Simulation summary

In the lab, CuO3Sr2 (Immm) shows a = 3.496 Å (X-ray powder diffraction, on the paper's own axes). According to r²SCAN, CuO3Sr2 [Immm, #71] (+2% uniaxial strain along [001]) has a unit cell dimension a of 3.496 angstrom, a b of 3.902 angstrom, a unit-cell parameter c of 12.84 angstrom, a volumetric mass density of 5.439 g/cm³, a mean NN distance of 2.162 angstrom and a shortest Cu–X distance (X in the first shell) of 1.951 angstrom. When Li3TeH (Pm-3m) is measured, a = 4.222 Å (cubic antiperovskite, 300 K, powder XRD). According to r²SCAN, Li3TeH [Pm-3m] has a unit cell dimension a of 4.181 angstrom, a volumetric mass density of 3.395 g/cm³ and a mean NN distance of 2.264 angstrom. In experiments on GaGeTe (rhombohedral, R-3m), the density is 5.46 g/cm³ (calculated from lattice parameters, X-ray). According to r²SCAN+rVV10, GaGeTe [C2/m, #12] has a unit cell dimension a of 7.010 angstrom, a b of 4.055 angstrom, a unit-cell parameter c of 11.91 angstrom, a volumetric mass density of 5.401 g/cm³, a mean NN distance of 2.502 angstrom and a mean interatomic distance between germanium and its 4 nearest neighbouring atoms of 2.459 angstrom. At the r²SCAN+rVV10 level, MoS4V [P-6m2, #187] shows a unit cell dimension a of 3.174 angstrom, a unit-cell parameter c of 12.28 angstrom, a volumetric mass density of 4.264 g/cm³ and a mean NN distance of 2.379 angstrom. According to GGA-PBEsol, D019 Fe3Ga (+1.6% uniaxial strain along [0001]) has a unit cell dimension a of 5.077 angstrom, a unit-cell parameter c of 4.178 angstrom, a volumetric mass density of 8.448 g/cm³, a mean NN distance of 2.464 angstrom, a shortest Fe–X distance (X in the first shell) of 2.439 angstrom and a d_max from Fe to its first coordination shell of 2.639 angstrom. At the r²SCAN level, Cu2Zr3 [I4/mmm, #139] shows a unit cell dimension a of 3.270 angstrom, a unit-cell parameter c of 17.26 angstrom, a volumetric mass density of 7.210 g/cm³ and a mean NN distance of 2.782 angstrom. At the rVV10 level, TiV2S4Se2 [P-3m1] shows a unit cell dimension a of 3.380 angstrom, a unit-cell parameter c of 17.72 angstrom, a volumetric mass density of 4.129 g/cm³ and a mean NN distance of 2.430 angstrom. At the r²SCAN level, AsO8SbScY [I-4m2, #119] shows a unit cell dimension a of 6.949 angstrom, a unit-cell parameter c of 6.482 angstrom, a volumetric mass density of 4.865 g/cm³ and a mean NN distance of 1.848 angstrom. Experiment gives unstrained AgAlSe2 (chalcopyrite, I-42d) a density of 5.07 g/cm³ (X-ray). At the HSE level, AgAlSe2 [P3m1, #156] (-1.5% uniaxial strain along [1-100]) shows a unit cell dimension a of 3.686 angstrom, a unit-cell parameter c of 7.163 angstrom, a volumetric mass density of 5.711 g/cm³, a mean NN distance of 2.530 angstrom, a shortest Al–X distance (X in the first shell) of 2.498 angstrom and a d_max from Al to its first coordination shell of 2.622 angstrom. At the HSE level, AgTaCl6 [R-3] (+0.75% biaxial strain in the (0001) plane) shows a unit cell dimension a of 6.552 angstrom, a unit-cell parameter c of 17.52 angstrom, a volumetric mass density of 3.836 g/cm³, a mean NN distance of 2.411 angstrom, a shortest Cl–X distance (X in the first shell) of 2.355 angstrom and a d_max from Cl to its first coordination shell of 2.355 angstrom. At the r²SCAN level, BeS4Zn3 [P-43m, #215] shows a unit cell dimension a of 5.259 angstrom, a volumetric mass density of 3.806 g/cm³, a mean NN distance of 2.213 angstrom and a shortest Zn–X distance (X any atom) of 2.324 angstrom. According to r²SCAN, perovskite LaLuO3 (+1% biaxial strain in the (001) plane) has a unit cell dimension a of 6.069 angstrom, a b of 8.456 angstrom, a unit-cell parameter c of 5.768 angstrom, a volumetric mass density of 8.120 g/cm³, a mean NN distance of 2.244 angstrom and a shortest Lu–X distance (X in the first shell) of 2.201 angstrom. According to r²SCAN, Ca2Co3FeP2Si2 [C2, #5] has a unit cell dimension a of 5.395 angstrom, a b of 9.797 angstrom, a unit-cell parameter c of 5.397 angstrom, a volumetric mass density of 5.017 g/cm³, a mean NN distance of 2.362 angstrom and a β (conventional cell) of 90.02 °. At the HSE level, As4BeGe2Zn [I-4, #82] (-0.5% uniaxial strain along [110]) shows a unit cell dimension a of 5.525 angstrom, a unit-cell parameter c of 11.08 angstrom, a volumetric mass density of 5.098 g/cm³, a mean NN distance of 2.333 angstrom, a shortest As–X distance (X in the first shell) of 2.269 angstrom and a d_max from As to its first coordination shell of 2.451 angstrom. In the lab, Ca3O8V2 (II, trigonal, R3c) shows a density of 3.172 g/cm³. At the r²SCAN level, Ca3O8V2 [C2/m, #12] shows a unit cell dimension a of 9.822 angstrom, a b of 5.497 angstrom, a unit-cell parameter c of 6.837 angstrom, a volumetric mass density of 3.457 g/cm³, a mean NN distance of 1.839 angstrom and a β (conventional cell) of 114.4 °. According to r²SCAN, BaBr5SbSr3 [Imm2, #44] (-2.4% biaxial strain in the (010) plane) has a unit cell dimension a of 4.668 angstrom, a b of 8.821 angstrom, a unit-cell parameter c of 17.74 angstrom, a volumetric mass density of 4.188 g/cm³, a mean NN distance of 3.114 angstrom and a shortest Sb–X distance (X in the first shell) of 3.214 angstrom. At the r²SCAN level, PbTiF6 [Fm-3m] shows a unit cell dimension a of 8.648 angstrom, a volumetric mass density of 3.791 g/cm³, a mean NN distance of 1.945 angstrom, a shortest F–X distance (X in the first shell) of 1.873 angstrom and a d_max from F to its first coordination shell of 1.873 angstrom. According to r²SCAN, RaSe3Sr2 [P-3m1, #164] (-1% biaxial strain in the (11-20) plane) has a unit cell dimension a of 4.536 angstrom, a unit-cell parameter c of 11.13 angstrom, a volumetric mass density of 5.298 g/cm³, a mean NN distance of 3.169 angstrom, a shortest Se–X distance (X in the first shell) of 3.136 angstrom and a d_max from Se to its first coordination shell of 3.353 angstrom. According to r²SCAN, W2IrCu [Fmmm] has a unit cell dimension a of 5.299 angstrom, a b of 5.308 angstrom, a unit-cell parameter c of 8.175 angstrom, a volumetric mass density of 18.01 g/cm³, a mean NN distance of 2.649 angstrom and a mean interatomic distance between tungsten and its 12 nearest neighbouring atoms of 2.733 angstrom. At the r²SCAN level, Si3Ti2V [Amm2, #38] (-0.8% biaxial strain in the (100) plane) shows a unit cell dimension a of 3.590 angstrom, a b of 3.714 angstrom, a unit-cell parameter c of 12.36 angstrom, a volumetric mass density of 4.652 g/cm³, a mean NN distance of 2.587 angstrom and a shortest Ti–X distance (X in the first shell) of 2.583 angstrom. At the r²SCAN level, GaNi2Pd [P4/mmm, #123] (-1.6% biaxial strain in the (110) plane) shows a unit cell dimension a of 3.647 angstrom, a unit-cell parameter c of 3.651 angstrom, a volumetric mass density of 10.04 g/cm³, a mean NN distance of 2.539 angstrom, a shortest Ga–X distance (X in the first shell) of 2.539 angstrom and a d_max from Ga to its first coordination shell of 2.617 angstrom. Measurements on unstrained CSi (8H, P63mc) find a = 3.079, c = 20.147 Å (300 K). Measurements on unstrained CSi (α (6H), P63mc) find a density of 3.2 g/cm³. According to r²SCAN, 8H-CSi (-1.5% uniaxial strain along [1-100]) has a unit cell dimension a of 3.047 angstrom, a unit-cell parameter c of 20.16 angstrom, a volumetric mass density of 3.257 g/cm³, a mean NN distance of 1.870 angstrom, a shortest Si–X distance (X in the first shell) of 1.869 angstrom and a d_max from Si to its first coordination shell of 1.892 angstrom. At the GGA-PBEsol level, BaZn [Cmcm, #63] shows a unit cell dimension a of 5.170 angstrom, a b of 11.22 angstrom, a unit-cell parameter c of 4.532 angstrom, a volumetric mass density of 5.123 g/cm³ and a mean NN distance of 2.945 angstrom. When BaF2 (Fm-3m) is measured, a = 6.2 Å (fluorite type) and the density is 4.9 g/cm³. At the r²SCAN level, frankdicksonite (BaF2) (started as fluorite) shows a unit cell dimension a of 6.195 angstrom, a volumetric mass density of 4.898 g/cm³, a mean NN distance of 2.683 angstrom and a shortest Ba–X distance (X any atom) of 2.683 angstrom. Experimentally, As2Te3 (C2/m) has a = 14.4 Å (300 K, on the paper's own axes) and a density of 6.25 g/cm³ (monoclinic). At the r²SCAN+D3(BJ) level, alpha-As2Te3 [C2/m] shows a unit cell dimension a of 14.57 angstrom, a b of 4.019 angstrom, a unit-cell parameter c of 9.971 angstrom, a volumetric mass density of 6.083 g/cm³, a mean NN distance of 2.703 angstrom and a β (conventional cell) of 94.97 °. As measured, unstrained GeHfO4 (scheelite, I41/a) has a = 4.849 Å (X-ray diffraction). At the r²SCAN level, GeHfO4 [I41/a, #88] (+1.2% biaxial strain in the (001) plane) shows a unit cell dimension a of 4.913 angstrom, a unit-cell parameter c of 10.42 angstrom, a volumetric mass density of 8.326 g/cm³, a mean NN distance of 1.842 angstrom, a shortest Hf–X distance (X in the first shell) of 2.152 angstrom and a d_max from Hf to its first coordination shell of 2.251 angstrom. At the r²SCAN level, CaS3 [Aea2, #41] shows a unit cell dimension a of 6.722 angstrom, a b of 7.790 angstrom, a unit-cell parameter c of 6.842 angstrom, a volumetric mass density of 2.526 g/cm³ and a mean NN distance of 2.275 angstrom. At the r²SCAN level, GeSi3 [R-3, #148] (-0.5% uniaxial strain along [0001]) shows a unit cell dimension a of 9.515 angstrom, a unit-cell parameter c of 5.774 angstrom, a volumetric mass density of 3.453 g/cm³, a mean NN distance of 2.344 angstrom, a shortest Ge–X distance (X in the first shell) of 2.430 angstrom and a d_max from Ge to its first coordination shell of 2.445 angstrom. According to r²SCAN, HgS5Zn4 [I-4, #82] (+0.8% biaxial strain in the (001) plane) has a unit cell dimension a of 8.740 angstrom, a unit-cell parameter c of 5.446 angstrom, a volumetric mass density of 4.970 g/cm³, a mean NN distance of 2.362 angstrom, a shortest Zn–X distance (X in the first shell) of 2.339 angstrom and a d_max from Zn to its first coordination shell of 2.351 angstrom. In the lab, CrSi (P213) shows a = 4.629 Å (cubic B20, X-ray diffraction) and a density of 5.38 g/cm³ (B20). According to r²SCAN, FeSi-type CrSi has a unit cell dimension a of 4.558 angstrom, a volumetric mass density of 5.619 g/cm³ and a mean NN distance of 2.281 angstrom. Experimentally, Al5C3N (P63mc) has a = 3.281, c = 21.67 Å (X-ray diffraction) and a density of 3.039 g/cm³ (X-ray density, X-ray diffraction). At the r²SCAN level, Al5C3N [P63mc, #186] shows a unit cell dimension a of 3.289 angstrom, a unit-cell parameter c of 21.68 angstrom, a volumetric mass density of 3.023 g/cm³ and a mean NN distance of 1.922 angstrom. At the r²SCAN level, CrFeV4 [P4/mmm, #123] shows a unit cell dimension a of 2.888 angstrom, a unit-cell parameter c of 8.807 angstrom, a volumetric mass density of 7.046 g/cm³, a mean NN distance of 2.491 angstrom, a shortest Fe–X distance (X in the first shell) of 2.489 angstrom and a d_max from Fe to its first coordination shell of 2.489 angstrom.